DFT results

Compound & Space group & Case & Functional & Remark & Intrinsic resistivity at 300 K [μΩ·cm] & expt. \\
\hline
B32 lithium aluminide & - & +3% axial strain in the [111] direction & PBEsol & - & 29 & unstrained LiAl (Fd-3m): resistivity 21 μΩ cm (295 K) \\
TiTaW$_{2}$ & P4mm, #99 & - & r²SCAN & - & 21 & - \\
rock-salt TiC & Fm-3m & -0.5% uniaxial strain along [111] & r²SCAN & - & 12 & unstrained TiC (Fm-3m): resistivity 70 μΩ cm (ceramic, 293 K) \\
rock-salt yttrium monosulphide & Fm-3m, #225 & ε$_{biax}$ = -0.8% in the (001) plane & r²SCAN & - & 23 & - \\
hcp magnesium metal & P6$_{3}$/mmc, #194 & - & r²SCAN & - & 4 & resistivity 4.46 μΩ cm (hcp, 293 K) \\
Ag & Fm-3m & - & PBEsol & - & 2 & resistivity 1.59 μΩ cm (cubic, 293 K) \\
Os (osmium) & P6$_{3}$/mmc, #194 & - & r²SCAN & - & 7 & resistivity 8.1 μΩ cm (polycrystal, 273 K, handbook value) \\
TaWMo & P3m1 & - & PBEsol & - & 4 & - \\
L12 ScIn$_{3}$ & - & - & PBEsol & - & 15 & - \\
Ti$_{2}$AlN MAX phase & - & ε$_{biax}$ = -1% in the (0001) plane & PBEsol & - & 17 & unstrained Ti2AlN (P63/mmc): resistivity 25 μΩ cm (300 K, residual resistivity ratio 8.6) \\
AlB2-type yttrium diboride & - & ε$_{biax}$ = +1.5% in the (10-10) plane & PBEsol & - & 14 & unstrained YB2 (P6/mmm): resistivity 39 μΩ cm (300 K) \\
D022 niobium trialuminide & - & -1% axial strain in the [110] direction & PBEsol & doubtful & 21 & - \\
B1 lanthanum monosulphide & - & - & r²SCAN & - & 18 & resistivity 30 μΩ cm (NaCl type) \\
B2 W$_{0.5}$Mo$_{0.5}$ & - & - & PBEsol & - & 6 & - \\
body-centered cubic elemental sodium & - & - & PBEsol & - & 4 & resistivity 4.75 μΩ cm (bcc) \\
TiNb2N3 & P-6m2 & - & PBEsol & doubtful & 33 & - \\
AlB2-type zirconium boride & - & ε$_{biax}$ = +0.5% in the (10-10) plane & PBEsol & - & 5 & unstrained ZrB2 (AlB2-type hexagonal, P6/mmm): resistivity 10 μΩ cm (ceramic, 300 K, four-probe ac resistivity) \\
cubic zirconium trialuminide & - & - & PBEsol & - & 9 & ZrAl3 (I4/mmm): resistivity 17 μΩ cm (293 K) \\
LuAuGe & P6$_{3}$mc, #186 & under biaxial strain of +4.5% in the (0001) plane, other dimensions fixed & PBEsol & doubtful & 65 & unstrained LuAuGe (P63mc): resistivity 90 μΩ cm (polycrystal, 300 K) \\
rock-salt hafnium mononitride & Fm-3m, #225 & - & r²SCAN & - & 16 & resistivity 33 μΩ cm (295 K, handbook value) \\
HfZrN2 & P4/mmm & - & r²SCAN & - & 15 & - \\
AgAl & P3m1, #156 & - & PBEsol & - & 9 & - \\
D022 TiAl3 & I4/mmm & at 6 GPa & PBEsol & - & 9 & TiAl3 (I4/mmm): resistivity 20 μΩ cm (film, approximate value) \\
HfIr3 & Pm-3m & +1.2% biaxial strain in the (001) plane & PBEsol & - & 11 & - \\
AlRhCu6 & P-6m2 & - & PBEsol & - & 8 & - \\
B2 CoGa & Pm-3m & - & PBEsol & - & 7 & - \\
AgAu & P3m1, #156 & - & r²SCAN & - & 3 & - \\
C15 CaNi2 & Fd-3m & - & PBEsol & - & 23 & - \\
C15 Laves phase TaV$_{2}$ & - & - & r²SCAN & doubtful & 116 & - \\
rock-salt yttrium monoarsenide & - & ε$_{biax}$ = -4.5% in the (001) plane & PBEsol & - & 16 & - \\
β1-trinickel silicide & - & under an applied pressure of 3 GPa & r²SCAN & doubtful & 35 & Ni3Si (Pm-3m) at ambient pressure: resistivity 80 μΩ cm (295 K, lower end of the range 80–90 quoted in a review's table) \\
ordered RuGe$_{0.5}$Si$_{0.5}$ & P4/mmm, #123 & - & r²SCAN & - & 5 & - \\